Computed values

When tetragonal CsTlPo$_4$ (P4/mmm, #123) is calculated with r2SCAN+rVV10, the volume is 43.3 Å³/atom.

When GeF3 (P21/m) is calculated with PBE0, the volume is 16.7 Å³/atom.

We ran r2SCAN+rVV10 on tetragonal YAc$_3$Nb$_4$O$_{16}$ (P$\bar{4}$, #81) and found that its volume is 14.3 Å³/atom.

We ran HSE06 hybrid DFT on PbSb2O6-type calcium metaantimonate (P$\bar{3}$1m, #162) and found that its volume is 13.4 Å³/atom. Experimentally, it has a volume of 13.27 Å³/atom (294 K, diffraction).

When cubic ScRu$_2$In (Fm$\bar{3}$m, #225) is calculated with r2SCAN meta-GGA, the volume is 16.4 Å³/atom.

When cubic lithium borohydride (LiBH$_4$) (F$\bar{4}$3m, #216) is calculated with r2SCAN+rVV10, the volume is 8.1 Å³/atom.

We ran r2SCAN meta-GGA on tetragonal Hf$_4$ON$_4$ (I4/m, #87) and found that its volume is 12.4 Å³/atom.

When Na2AuBi (Cmcm) is calculated with r2SCAN meta-GGA, the volume is 26.7 Å³/atom.

We ran r2SCAN+rVV10 on tetragonal V$_3$O$_6$(PO$_4$) (P$\bar{4}$, #81) and found that its volume is 11.4 Å³/atom.

We ran r2SCAN meta-GGA on monoclinic lithium hexafluoroaluminate (Li$_3$AlF$_6$) (C2/m, #12) and found that its volume is 9.5 Å³/atom.

We ran r2SCAN meta-GGA on rhombohedral La$_2$Th (R$\bar{3}$m, #166) and found that its volume is 35.5 Å³/atom.

When LiNbO3-type LiOsO3 (R3c) is calculated with DFT (PBEsol), the volume is 9.7 Å³/atom.